{"formula": "rhombohedral SrCu4CTe", "sg": "R3m, rhombohedral", "xc": "PET-MAD-S 1.6 (machine-learned potential)", "volume [Å³ per atom]": 17}
{"formula": "trigonal GaAlAs2", "sg": "P3m1, trigonal", "case": "P3m1 configuration, 17% heteroatomic pairs", "xc": "GGA-PBEsol", "volume [Å³ per atom]": 23}
{"formula": "cubic K3Sb", "case": "external pressure of 2 GPa", "xc": "LDA", "volume [Å³ per atom]": 31, "experiment": "K3Sb (Fm-3m) at ambient pressure: volume 38.29 Å³/atom (diffraction)"}
{"formula": "Nb2VN3", "sg": "P-3m1", "xc": "PET-MAD-S 1.6 (machine-learned potential)", "volume [Å³ per atom]": 10}